Calculated properties

Crystal	Space group	System	Method	Remark	Result	measured
silver aluminum diselenide	Ibam	-	MACE-MPA-0 (machine-learned potential)	doubtful: it relaxed to a cell whose proportions differ from the given one's by over 8%	volume per atom 27 A^3/atom	AgAlSe2 (I-42d): volume = 23.83 Å³/atom (diffraction)
L12 In3U	-	-	HISS	not the ground state	mean density of states in a window of roughly ±0.2 eV centred on EF 0.340 states/eV per atom; spin polarisation in the vicinity of the Fermi level -23.36 %; largest single-site spin moment (m_max) 2.731 μB	ordered moment = 1 μB (for U)
In8Cu2AuNi	I4/mmm	-	HSE06	-	elastic tensor component C44 39.82 GPa; Poisson's ratio (Hill) 0.295; polycrystalline P-wave velocity 3.702 km s⁻¹; vt (polycrystal) 1.997 km s⁻¹; elastic-constant Debye temperature TD 239.2 K	-
RhLaSiP	P4/nmm	-	r2SCAN	-	K0 106 GPa	-
GaBN2	P3m1	+1% biaxial strain parallel to (0001)	LDA	-	hole conductivity effective mass (directional harmonic mean) 0.720 m₀; energy relative to the unstrained structure 2.916 meV/atom; average of the two in-plane principal stresses (tension taken as positive) 5.422 GPa	-
InMn2CuS4	I-42m	lattice parameters set to CuMn2InSe4 values	LDA	doubtful	hole conductivity effective mass (directional harmonic mean) 1.509 m₀	-
barium chromate(V)	R-3m	+2.25% biaxial strain parallel to (10-10)	PBEsol	-	net magnetization 0.2 μB/atom	-
NiCa4S6	R-3c	-	PET-OMAD-S (machine-learned potential)	without LO-TO splitting	highest-frequency Γ mode without LO–TO splitting 302 cm-1	-